In the lab, Ru (hcp, P63/mmc) shows a bulk modulus of 320.8 GPa.
Q: What does CHGNet 0.3.0 (machine-learned potential) give for fcc Ru?
A: The bulk modulus is 284 GPa.

When BN (R3m) is measured, the bulk modulus is 33.4 GPa (rhombohedral, energy-dispersive XRD).
Q: What does r2SCAN+rVV10 give for r-BN in R3m?
A: The bulk modulus is 146 GPa.

Measurements on CdTe (F-43m) find a bulk modulus of 42.4 GPa.
Q: What does DFT-PBEsol give for wurtzite CdTe in P63mc?
A: The bulk modulus is 42 GPa.

Measurements on GaAs (cubic, F-43m) find a bulk modulus of 75 GPa.
Q: What does bond-order (force field) give for wurtzite GaAs in P6<sub>3</sub>mc?
A: The bulk modulus is 75 GPa.

Q: What does PET-OMat-S (machine-learned potential) give for RuCo3Si8 in C2/m?
A: The bulk modulus is 156 GPa.

Experimentally, ZnS (P63mc) has a bulk modulus of 76 GPa (single crystal).
Task: estimate the SevenNet-0 (machine-learned potential) result for wurtzite ZnS in P63mc.
Answer: bulk modulus 70 GPa

Task: estimate the PET-OMat-S (machine-learned potential) result for Co2 Fe2 Ni1 Pd3 in P2/m.
Answer: bulk modulus 141 GPa

Task: estimate the PET-OMat-S+D3(BJ) (machine-learned potential) result for S3 Se7 Sn5 in Cm.
Answer: bulk modulus 35 GPa

Task: estimate the DFT-PBE result for zinc-blende SiGe.
Answer: bulk modulus 75 GPa

As measured, unstrained Co1 Ti1 (Pm-3m) has a bulk modulus of 154 GPa.
Task: estimate the EAM (force field) result for Co1 Ti1 in Pm-3m (keeping the CoFe lattice).
Answer: bulk modulus 349 GPa

In experiments on unstrained N1 W1 (P-6m2), the bulk modulus is 383 GPa.
Task: estimate the PET-OMat-S (machine-learned potential) result for N1 W1 in P-6m2 (keeping the TaN lattice).
Answer: bulk modulus 274 GPa

Q: What does PET-MAD-S 1.6 (machine-learned potential) give for Al3 Ga2 N6 Y1 in Cm?
A: The bulk modulus is 179 GPa.

Task: estimate the PET-MAD-S 1.6+D3(BJ) (machine-learned potential) result for As1 I6 Sb1 in R3.
Answer: bulk modulus 13 GPa

Q: What does DFT-PBEsol give for Mg4 O8 Si1 Sn1 in P3m1?
A: The bulk modulus is 109 GPa.

Q: What does PET-OMat-S+D3(BJ) (machine-learned potential) give for CsRbSn2I6 in P4/mmm?
A: The bulk modulus is 18 GPa.

As measured, HfN (Fm-3m) has a bulk modulus of 306 GPa (rock salt).
Q: What does DFT-PBE give for rock-salt HfN?
A: The bulk modulus is 266 GPa.